Calculated properties

When BaS3Zr (Pnma) is measured, the thermal conductivity is 1.55 W/(m K) (295 K, time-domain thermoreflectance).
Q: What does r2SCAN+rVV10 give for perovskite BaS3Zr (Pnma, no. 62)?
A: The lattice thermal conductivity along a at 300 K by the Boltzmann equation in r2SCAN is 1.97 W/(m K), the lattice thermal conductivity along b at 300 K by the Boltzmann equation in r2SCAN is 2.11 W/(m K), the lattice thermal conductivity along c at 300 K by the Boltzmann equation in r2SCAN is 1.84 W/(m K), the free path beyond which half of the heat is carried at 300 K by the Boltzmann equation in r2SCAN is 6.8 nm, the mean lattice thermal conductivity with one isotope of each element at 300 K by the Boltzmann equation in r2SCAN is 1.99 W/(m K) and the share of the heat-carrying phonons' scattering that is by four-phonon collisions at 300 K by the Boltzmann equation in r2SCAN is 9.0 %.

Task: estimate the r²SCAN result for monoclinic Al4Rb2SnTe8 (C2, no. 5).
Answer: bulk modulus 15 GPa